{"compound": "BaSb2Te4", "space_group": "R-3m, No. 166", "method": "HSEsol", "calculated energy band gap [eV]": 0.64}
{"compound": "MnFeF5", "space_group": "P2_1/c, No. 14", "method": "HSE06 hybrid DFT", "calculated energy band gap [eV]": 3.25}
{"compound": "K3InAs2", "space_group": "Ibam, No. 72", "method": "HSE06 hybrid DFT", "calculated energy band gap [eV]": 1.29}
{"compound": "CoFeSc2GaO7", "space_group": "Pmma, No. 51", "method": "r2SCAN+U", "calculated energy band gap [eV]": 1.37}
{"compound": "Mn2Si3O8", "space_group": "P-4, No. 81", "method": "HSE06 hybrid DFT", "calculated energy band gap [eV]": 2.29}
{"compound": "MgTaO3", "space_group": "Pbcn", "system": "no spin", "method": "r2SCAN meta-GGA", "calculated energy band gap [eV]": 1.09}
{"compound": "NiS (nickel sulphide)", "space_group": "Fm-3m, No. 225", "lab value": "NiS (hexagonal NiAs-type, low-temperature phase, P63/mmc): band gap = 0.15 eV (single crystal, optical reflectivity)", "method": "HSE06 hybrid DFT", "calculated energy band gap [eV]": 1.38}
{"compound": "LuVBi2", "space_group": "I4mm", "method": "r2SCAN+rVV10", "calculated energy band gap [eV]": 0.00}
{"compound": "VO2", "space_group": "F-43m", "lab value": "VO2 (phase not stated): optical gap = 0.6 eV (semiconducting low-temperature phase, approximate, gradual absorption edge, optical absorption)", "method": "r2SCAN+U", "calculated energy band gap [eV]": 0.22}
{"compound": "ZnSnWSe5", "space_group": "P1, No. 1", "method": "r2SCAN+rVV10", "calculated energy band gap [eV]": 0.30}
{"compound": "ZrReSi", "space_group": "P4/nmm, No. 129", "method": "r2SCAN meta-GGA", "calculated energy band gap [eV]": 0.00}
{"compound": "AlVO3", "space_group": "R32, No. 155", "method": "HSE06 hybrid DFT", "calculated energy band gap [eV]": 2.54}
{"compound": "Cu2HfO3", "space_group": "C2/c, No. 15", "method": "r2SCAN meta-GGA", "calculated energy band gap [eV]": 1.94}
{"compound": "Sb2S3 (diantimony trisulfide)", "space_group": "Pnma, No. 62", "lab value": "band gap = 1.72 eV (stibnite)", "method": "HSE06+D3", "calculated energy band gap [eV]": 1.69}
{"compound": "CmOI", "space_group": "Pmmn", "method": "r2SCAN+rVV10", "calculated energy band gap [eV]": 2.84}
{"compound": "TiVB4", "space_group": "P6/mmm, No. 191", "method": "r2SCAN meta-GGA", "calculated energy band gap [eV]": 0.00}
{"compound": "LiLu(NO3)3Cl", "space_group": "P1", "method": "GW (G0W0@r2SCAN)", "calculated energy band gap [eV]": 8.33}
{"compound": "Nb3V2Ge", "space_group": "Fd-3m", "method": "r2SCAN meta-GGA", "calculated energy band gap [eV]": 0.00}
{"compound": "Cu", "space_group": "Fm-3m", "lab value": "band gap = 0 eV (a metal, no gap)", "method": "r2SCAN meta-GGA", "calculated energy band gap [eV]": 0.00}
{"compound": "YScO3 (yttrium orthoscandate)", "space_group": "R-3, No. 148", "lab value": "YScO3 (amorphous): band gap = 6.0 eV (film)", "method": "r2SCAN meta-GGA", "calculated energy band gap [eV]": 5.01}
{"compound": "CuAlS2 (copper aluminium disulphide)", "space_group": "Pmc2_1, No. 26", "lab value": "CuAlS2 (I-42d): band gap = 3.35 eV", "method": "HSE06 hybrid DFT", "calculated energy band gap [eV]": 2.94}
{"compound": "V2NiH6", "space_group": "Immm, No. 71", "method": "r2SCAN meta-GGA", "calculated energy band gap [eV]": 0.00}
{"compound": "MgMn3O4", "space_group": "P-43m", "method": "HSE06 hybrid DFT", "calculated energy band gap [eV]": 2.16}
{"compound": "CoCrZrO5", "space_group": "P-1, No. 2", "method": "r2SCAN+U", "calculated energy band gap [eV]": 0.10}
{"compound": "PrY3H6", "space_group": "R-3m, No. 166", "method": "r2SCANh", "remark": "4f levels left out", "calculated energy band gap [eV]": 0.00}
{"compound": "SrCa2BiN3", "space_group": "C2/m, No. 12", "method": "HSE06 hybrid DFT", "calculated energy band gap [eV]": 0.00}
{"compound": "TiCoZnSb2", "space_group": "Pmn2_1, No. 31", "method": "r2SCAN+rVV10", "calculated energy band gap [eV]": 0.00}
{"compound": "Pt4AsS3", "space_group": "P-42m, No. 111", "method": "r2SCAN meta-GGA", "calculated energy band gap [eV]": 0.00}
{"compound": "Ca3TiO5", "space_group": "Cc, No. 9", "system": "treated as non-magnetic", "method": "r2SCAN meta-GGA", "calculated energy band gap [eV]": 3.85}
{"compound": "CsAgI2", "space_group": "Cmc2_1, No. 36", "method": "r2SCAN meta-GGA", "calculated energy band gap [eV]": 2.90}
{"compound": "LaNiCu2", "space_group": "Pmma, No. 51", "method": "r2SCAN+rVV10", "calculated energy band gap [eV]": 0.00}
{"compound": "AgNiF4", "space_group": "I4_1md, No. 109", "method": "HSE06 hybrid DFT", "calculated energy band gap [eV]": 1.74}